At the HSE06+D3 level, wurtzite magnesium telluride shows a volume of 32.0 Å³ per atom. Experimentally, it has a volume of 33.00 Å³/atom (diffraction).

At the DFT-r2SCAN level, Cu$_{17}$GaP$_9$ in I-4m2, no. 119 shows a volume of 13.7 Å³ per atom.

At the DFT-r2SCAN level, chalcopyrite copper iron sulfide shows a volume of 18.0 Å³ per atom. In experiments on CuFeS2 (I-42d), the volume is 18.22 Å³/atom (diffraction).

At the r2SCAN+rVV10 level, InLaSb in P4/nmm, no. 129 (spin-unpolarized) shows a volume of 32.1 Å³ per atom.

At the r2SCAN+rVV10 level, Be$_6$CsP$_{15}$Si$_9$ in C2/m, no. 12 shows a volume of 18.2 Å³ per atom.

At the HSEsol level, As$_5$GaIn$_4$ in R3m, no. 160 shows a volume of 26.6 Å³ per atom.

At the r2SCAN+rVV10 level, Te7O6F30 in P-1 shows a volume of 13.1 Å³ per atom.

At the r2SCAN+U+rVV10 level, Cu$_2$O$_{12}$Ti$_5$ in P2$_1$/c, no. 14 shows a volume of 10.3 Å³ per atom.

According to B3LYP, Be$_8$Ge$_{15}$N$_{32}$RuZn$_8$ in P-4, no. 81 has a volume of 10.6 Å³ per atom.

At the DFT-HSE06 level, CuKNpS$_3$ in Cmcm, no. 63 shows a volume of 24.1 Å³ per atom. Experimentally, CuKNpS3 (Cmcm) has a volume of 23.42 Å³/atom (296 K, diffraction).

According to DFT-r2SCAN, Pd9Au2Hg2SnSb2 in Cmmm has a volume of 17.9 Å³ per atom.

At the DFT-r2SCAN level, Ba$_3$Ir$_4$KO$_{24}$Sr$_4$Ta$_4$ in P-42m, no. 111 shows a volume of 12.9 Å³ per atom.

At the r2SCAN+U level, Ni8Nb15WO48 in P1 shows a volume of 11.2 Å³ per atom.

At the DFT-r2SCAN level, Pt$_2$Ru$_3$ in R3m, no. 160 shows a volume of 14.2 Å³ per atom.

At the DFT-r2SCAN level, O$_6$ReY$_2$ in P4$_2$/mnm, no. 136 shows a volume of 13.5 Å³ per atom.

According to DFT-r2SCAN, AlPbS$_4$Sc in P2$_1$, no. 4 has a volume of 23.1 Å³ per atom.

At the r2SCANh level, CuMg$_{23}$Mo$_7$N$_{32}$Re in Cm, no. 8 shows a volume of 12.7 Å³ per atom.

According to DFT-r2SCAN, BiAuCl4 in P4122 has a volume of 35.3 Å³ per atom.

According to r2SCAN+rVV10, tin(II) tetrafluoroborate (Sn(BF$_4$)$_2$) in C2/m, no. 12 has a volume of 11.6 Å³ per atom.

At the r2SCAN+rVV10 level, Al$_2$Cd$_3$P$_8$Si$_3$ in Pc, no. 7 shows a volume of 20.9 Å³ per atom.

According to DFT-r2SCAN, AlPt$_5$Ta in P4/mmm, no. 123 has a volume of 15.8 Å³ per atom.

At the r2SCAN+rVV10 level, CsSc$_{18}$Te$_{21}$ in P-62m, no. 189 shows a volume of 29.4 Å³ per atom.

At the DFT-r2SCAN level, silver hexafluorotantalate (AgTaF$_6$) in P4$_2$/mcm, no. 132 shows a volume of 14.7 Å³ per atom. In the lab, it shows a volume of 14.98 Å³/atom (diffraction).

According to DFT-r2SCAN, As$_5$Ni$_2$Rh$_2$ in P-6m2, no. 187 has a volume of 16.3 Å³ per atom.